formula & space group & system & functional & atomic volume [Å³/atom] & experiment \\
\hline
NiNbGe2 & P4/nmm & spins ferromagnetic & PBEsol & 14.6 & - \\
Sc6BC & P2/m & -0.8% biaxial strain in the (001) plane & PET-MAD-S 1.6 (machine-learned potential) & 20.2 & - \\
Ba1 P1 & P-6m2 & - & LDA & 31.6 & - \\
C5 Hf1 Nb1 Ta2 Zr1 & Imm2 & -3% isotropic strain within the (001) plane & PET-OMAD-S (machine-learned potential) & 11.0 & - \\
Xe & Fm-3m & - & PBEsol+D3(BJ) & 54.1 & - \\
Al1 V2 & I4/mmm & - & OFR2 & 13.9 & - \\
21H-carborundum & - & -2% isotropic strain within the (0001) plane & r2SCAN & 10.0 & unstrained SiC (R3m): volume = 10.35 Å³/atom (diffraction) \\
O1 Se3 Te1 & P1 & +1.5% isotropic strain within the (001) plane & PBEsol & 24.5 & - \\
Co7 Rh1 & Fm-3m & - & BEEF-vdW & 11.6 & - \\
Al4 Y1 Zn1 & F-43m & - & PBEsol & 18.8 & - \\
Cr1 Pt7 & I4/mmm & - & SevenNet-l3i5 (machine-learned potential) & 15.4 & - \\
Sc5 Sn4 & C2/m & - & PET-MAD-S 1.6 (machine-learned potential) & 22.8 & - \\
Mo1 Nb1 Se4 & Amm2 & - & rVV10 & 22.1 & - \\
Ru3 W1 & Imm2 & uniaxial strain ∥ [001]: -4.5% & PET-OMAD-S (machine-learned potential) & 13.7 & - \\
Ba2Sr2Zn & I4/mmm & +1.5% uniaxial strain along [100] & PBEsol & 45.1 & - \\
Ba2Pd3O5 & Cmmm & - & PET-OMat-S (machine-learned potential) & 16.6 & - \\